How well do first-principles methods describe NbF5 (C2/m)?

### Formation energy
| source | value | notes |
|---|---|---|
| DFT (r2SCAN) | -3.339 eV/atom | calculated |
| revPBE+D3 | -2.946 eV/atom | calculated |
| HSE06+D3 | -3.147 eV/atom | calculated |
| SCAN | -3.352 eV/atom | calculated |
| PBE+D3 | -3.066 eV/atom | calculated |
| r2SCAN+D3 | -3.325 eV/atom | calculated |
| optB88-vdW | -3.264 eV/atom | calculated |
| MS2 | -3.042 eV/atom | calculated |
| PET-OMATPES (a learned potential that was trained on r2SCAN), at its own relaxed structure and not DFT's | -3.191 eV/atom | calculated |
| PET-OMat (a learned potential that was trained on PBE), at its own relaxed structure and not DFT's | -2.978 eV/atom | calculated |
| MACE-MPA-0 (a learned potential that was trained on PBE), at its own relaxed structure and not DFT's | -2.983 eV/atom | calculated |
| LAK | -3.447 eV/atom | calculated |
| DFT (LDA) | -3.291 eV/atom | calculated |
| r2SCAN0 | -3.417 eV/atom | calculated |
| expt. | -1813.8 kJ/mol, or -3.1331 eV/atom | formation enthalpy, 298 K |
| expt. | -1814 kJ/mol, or -3.133 eV per atom | formation enthalpy, at 298 K, by fluorine combustion calorimetry |

### Volume
| source | value | notes |
|---|---|---|
| PET-OMat (a learned potential that was trained on PBE), at its own relaxed structure and not DFT's | 17.09 Å³/atom | calculated |
| revPBE+D3 | 15.91 Å³/atom | calculated |
| optB88-vdW | 14.06 Å³/atom | calculated |
| rVV10 | 14.01 Å³/atom | calculated |
| PET-OMATPES (a learned potential that was trained on r2SCAN), at its own relaxed structure and not DFT's | 13.93 Å³/atom | calculated |
| DFT (LDA) | 12.78 Å³/atom | calculated |
| DFT (r2SCAN) | 14.37 Å³/atom | calculated |
| PET-MAD (a learned potential that was trained on r2SCAN), at its own relaxed structure and not DFT's | 14.45 Å³/atom | calculated |
| r2SCAN+D4 | 13.87 Å³/atom | calculated |
| rev-vdW-DF2 | 14.64 Å³/atom | calculated |
| LAK | 13.28 Å³/atom | calculated |
| vdW-DF2 | 14.85 Å³/atom | calculated |
| MS2 | 15.84 Å³/atom | calculated |
| optB86b-vdW | 14.24 Å³/atom | calculated |
| expt. | 14.72 Å³/atom | diffraction |

### Density
| source | value | notes |
|---|---|---|
| r2SCAN+rVV10 | 3.91 g/cm³ | calculated |
| expt. | 3.54 g/cm³ | monoclinic, calculated from X-ray cell |